Simulation summary

GaTiTaO6 (P42nm) was studied in r²SCANh, where its volume per atom equals 10.6 Å3/atom.
Sn2P2S6 (P21/c) was studied in r²SCAN's bands fitted to HSE06's (with spin-orbit coupling), where its HSE06 band gap of the underlying bands, including spin–orbit coupling equals 2.19 eV.
cubic GeTe (Fm-3m) was studied in hybrid DFT (HSE06), where its volume per atom equals 26.4 Å3/atom. In experiments on it, the volume is 27.16 Å³/atom (diffraction).
Within HSEsol, InSbS4 (P2/m) is found to have a calculated band gap of 1.19 eV.
Within r²SCAN+rVV10, YInSe3 (Pnma) is found to have a D_calc of 6.13 g cm⁻³, a formation energy with respect to competing phases of 75 meV/atom and an E_coh of 4.37 eV atom⁻¹.
Within r²SCAN with independent particles and HSE06's gap, where absorption reaches 1 per μm, TeSe (P1) is found to have an optical absorption edge taken at α = 1 μm⁻¹ of 0.79 eV.
Within r²SCAN+rVV10, a (110) slab of In8Se (I4/mmm) is found to have a surface energy σ of 0.42 J m-2.
Within DFT (r2SCAN), HfAs2 (Pnma) is found to have a magnetic moment per atom of 0.00 μ_B/atom.
rock-salt TiN (Fm-3m) was studied in isotropic Eliashberg theory in PBEsol, where its T_c (isotropic Migdal–Eliashberg) equals 8.6 K. Experimentally, it has a superconducting temperature of 5.6 K (rock-salt (B1)).
Sn2SiS6 (C2/c) was studied in r²SCAN+rVV10, where its aa component of the lattice thermal conductivity tensor at 300 K (BTE with r2SCAN force constants) equals 1.09 W m⁻¹ K⁻¹, its b-axis κ_l at T = 300 K obtained by solving the BTE with the r²SCAN functional equals 0.73 W m⁻¹ K⁻¹, its c-axis lattice thermal conductivity at 300 K from the Boltzmann transport equation with r2SCAN equals 0.62 W m⁻¹ K⁻¹, its phonon MFP at 50% of cumulative κ_L at 300 K from the Boltzmann transport equation with r2SCAN equals 11.5 nm, its lattice contribution to the thermal conductivity at 300 K (directional average, single isotope per element, r2SCAN + BTE) equals 0.83 W m⁻¹ K⁻¹ and its four-phonon scattering fraction for heat-carrying modes at 300 K from the Boltzmann transport equation with r2SCAN equals 30.2 %.
Within G0W0 with spin-orbit coupling, Ba2ScSbO6 (Fm-3m) is found to have a calculated band gap of 6.07 eV. When it is measured, the band gap is 4.2 eV (powder, diffuse reflectance).
Within an optimally tuned hybrid with spin-orbit coupling, Mg3HgSe4 (P-43m) is found to have a calculated band gap of 2.88 eV.
LiCdGe (P-6m2) was studied in DFT (r2SCAN), where its magnetic moment per atom equals 0.00 μ_B/atom.
HfSe2S (P-1) was studied in DFT (r2SCAN), where its formation energy per atom equals -1.25 eV atom⁻¹.
W2Si (I4/mcm) was studied in Eliashberg theory (on r²SCAN's linear response, with PBEsol's spin-orbit correction), where its Sommerfeld coefficient γ (r2SCAN, SOC-corrected where applicable) equals 6.02 mJ/(mol K²), its anisotropic Migdal–Eliashberg critical temperature T_c (r²SCAN, SOC-corrected where applicable) equals 3.0 K, its electron-phonon mass enhancement parameter λ equals 0.60, its T_c (isotropic Migdal–Eliashberg) equals 2.9 K, its relative spread of the superconducting gap over the Fermi surface (r2SCAN, with any SOC correction) equals 41 % and its clean-limit London penetration depth (r2SCAN, with any spin-orbit correction) equals 46 nm.
Within DFT (r2SCAN), olivine-type Ca2SiSe4 is found to have a bulk modulus B of 38 GPa.
Cu5Ge (R32) was studied in DFT (r2SCAN), where its volume per atom equals 12.0 Å3/atom.
Mn3PdS6 (R-3) was studied in DFT (r2SCAN), where its max. atomic moment equals 3.56 Bohr magnetons, its μ_0M equals 0.00 T, its absolute DOS spin polarization at E_F equals 0.00 % and its ferromagnetic stabilization energy relative to the lowest competing magnetic order equals -5 meV per magnetic atom.
Within G₀W₀@r²SCAN, with spin-orbit coupling where it matters, averaged at 300 K, over all directions, BiTiNbO6 (Pna21) (start: r²SCAN, carriers: electrons) is found to have a mean effective mass of conduction electrons from one-shot GW of 2.469 m_e.
A (100) slab of Cu2GeTe2Se (Cmc21) was studied in r²SCAN+rVV10, where its VBM depth below vacuum equals 4.60 eV.
Within hybrid DFT (HSE06), thortveitite-type In2Ge2O7 (C2/m) is found to have a calculated band gap of 3.82 eV. Measurements on it find a band gap of 4.43 eV.
SrInAlTe4 (P4/nbm) was studied in r²SCAN, harmonic, where its r2SCAN frequency of the lowest optical mode at Γ (negative values denote imaginary frequencies) equals 43 cm-1, its frequency of the top phonon branch at Γ at the r2SCAN level, ignoring LO-TO splitting equals 324 cm-1, its lowest r2SCAN vibrational frequency among modes that double the unit cell (negative for an imaginary mode) equals 28 cm-1, its largest imaginary phonon frequency (r2SCAN, given as negative, 0 if none) equals 0 cm-1, its r²SCAN maximum phonon frequency ω_max equals 334 cm-1 and its centre of gravity of the r²SCAN vibrational density of states equals 122 cm-1.
GaAl2N3 (Cmc21) was studied in DFT (r2SCAN), where its formation energy per atom equals -1.30 eV atom⁻¹.
Within r²SCAN+rVV10, harmonic, Hg3CdTe4 (P-43m) is found to have a lowest r2SCAN vibrational frequency among modes that double the unit cell (negative for an imaginary mode) of 16 cm-1, a frequency of the top phonon branch at Γ at the r2SCAN level, ignoring LO-TO splitting of 146 cm-1, a r2SCAN frequency of the lowest optical mode at Γ (negative values denote imaginary frequencies) of 10 cm-1, a centre of gravity of the r²SCAN vibrational density of states of 88 cm-1, an E_ZPE (r2SCAN) of 16.3 meV/atom and a r2SCAN first phonon gap ω_top/ω_bottom (no gap = 1) of 1.2.